Computed values

At the r2SCAN+rVV10 level, 3R-WS2 in R3m shows a volume of 18.1 Å³/atom. As measured, it has a volume of 17.74 Å³/atom (diffraction).
At the HISS level, LiCo2Ge in I4/mmm, no. 139 shows a volume of 10.3 Å³/atom. When LiCo2Ge (Fm-3m) is measured, the volume is 11.41 Å³/atom (diffraction).
According to optB86b-vdW, TiRu7 in P-6m2, no. 187 has a volume of 13.8 Å³/atom.
According to SevenNet-0 (machine-learned potential), VGa in P2_1/m, no. 11 (remark: doubtful) has a volume of 14.0 Å³/atom.
At the r2SCAN-L level, AlZn3 in R-3m, no. 166 ((0001) plane strained biaxially by -1.5%) shows a volume of 15.1 Å³/atom.
According to r2SCAN+rVV10, Ba2LuPdO6 in Fm-3m, no. 225 has a volume of 14.0 Å³/atom.
At the PET-OMAD-S (machine-learned potential) level, SiSe2 in I-42d, no. 122 (at p = 1.5 GPa) shows a volume of 23.8 Å³/atom. As measured, SiSe2 (Ibam) at ambient pressure has a volume of 28.25 Å³/atom (diffraction).
According to r²SCAN, AgIn3Sb2Te2 in P-4m2, no. 115 has a volume of 34.7 Å³/atom.
According to LDA, Pb2ZnSe2Te in P-3m1 has a volume of 25.6 Å³/atom.
According to GGA-PBEsol, BaSrCaB2O6 in Cm has a volume of 13.0 Å³/atom.
At the r²SCAN level, Sr6SnSiNF in F-43m, no. 216 shows a volume of 27.5 Å³/atom.
According to HSE, YCo2P2 in I4/mmm, no. 139 has a volume of 13.6 Å³/atom.
At the LDA level, RuIrNiAl3 in P3m1, no. 156 shows a volume of 12.5 Å³/atom.
According to r²SCAN, Ir6Zn3Al2Ga in Immm, no. 71 has a volume of 13.5 Å³/atom.
According to r²SCAN, B2NP in Pmn2_1, no. 31 (-0.75% strain applied along the [010] axis) has a volume of 8.6 Å³/atom.
According to HSE, Pb3Sn2S2Se3 in R3m (-1.5% biaxial strain in the (11-20) plane) has a volume of 27.0 Å³/atom.
According to AM05, BaNi2P2 in I4/mmm (at 1.5 GPa) has a volume of 17.4 Å³/atom.
According to r²SCAN, KAu2SbSe4 in I-42m, no. 121 (remark: doubtful: it relaxed to a cell whose proportions differ from the given one's by over 8%) has a volume of 28.5 Å³/atom.
At the vdW-DF2 level, BaMg2As2 in I4/mmm shows a volume of 27.7 Å³/atom.
At the r²SCAN level, Y4AsP2Se in P2/m, no. 10 ((001) plane strained biaxially by +0.75%) shows a volume of 23.8 Å³/atom.
At the PET-OMAD-S (machine-learned potential) level, MgCdHgTe3 in Cm shows a volume of 34.1 Å³/atom.
At the SevenNet-0+D3(BJ) (machine-learned potential) level, InGaS2Se in Cm, no. 8 shows a volume of 23.9 Å³/atom.
At the GGA-PBEsol level, TaZr3CN3 in Pmm2 shows a volume of 11.6 Å³/atom.
According to MS0, RbK3Na4S4 in I4mm, no. 107 has a volume of 26.1 Å³/atom.